First-principles data

| formula | space group | observed | method | remark | result |
|---|---|---|---|---|---|
| MnP-type PtGe | - | volume = 16.14 Å³/atom (diffraction) | revPBE | - | V/N 17.1 Å³ per atom |
| perovskite KZnF₃ | - | - | revPBE | - | heat of formation -2.44 eV atom⁻¹ |
| orthorhombic Ca₂Ge | - | - | HSE06 | - | computed smallest direct band-gap energy E_g,dir 0.77 eV |
| barium samarium indium selenide Ba₂SmInSe₅ | Cmc2₁ | - | rVV10 | - | heat of formation -1.65 eV atom⁻¹ |
| EuAuSb | P63/mmc | volume = 26.70 Å³/atom (diffraction) | LDA | - | V/N 24.4 Å³ per atom |
| B1 SrO | - | shear modulus = 59 GPa (cubic, 293 K, polycrystal average from single-crystal data), Young's modulus = 143 GPa (cubic, 293 K, polycrystal average from single-crystal data), Poisson's ratio = 0.212 (300 K, Hill average of single-crystal elastic constants), C11 = 160.1 GPa (cubic, single crystal, 300 K), C12 = 46 GPa (298 K) | optB88-vdW | - | isotropic shear modulus 59.1 GPa; isotropic Young's modulus 146 GPa; isotropic transverse contraction ratio 0.235; C11 183 GPa; C12 46.6 GPa; C13 46.6 GPa |
| Cu2ZnSiS4 | Pmn21 | - | PBE+D3 | - | heat of formation -0.57 eV atom⁻¹ |
| K₃Ta₂AsSe₁₁ | Cc | - | HSEsol | - | computed band gap 1.96 eV |
| Ba3Tb2P4S16 | Pbcn | - | HSEsol | - | heat of formation -1.36 eV atom⁻¹ |
| PbCl2-type ThS2 | Pnma | volume = 22.25 Å³/atom (diffraction) | HSE06 | - | V/N 22.3 Å³ per atom |
| potassium iron oxide KFeO₂ | Pbca | - | optB86b-vdW | in its own antiferromagnetic order | net spin moment 0.00 μ_B/atom |
| Mn15Si26 | I-42d | band gap = 0.7 eV (single crystal, thermal gap, extrapolated to 0 K, corrected for MnSi precipitates, resistivity vs temperature) | r2SCANh | - | computed band gap 0.45 eV |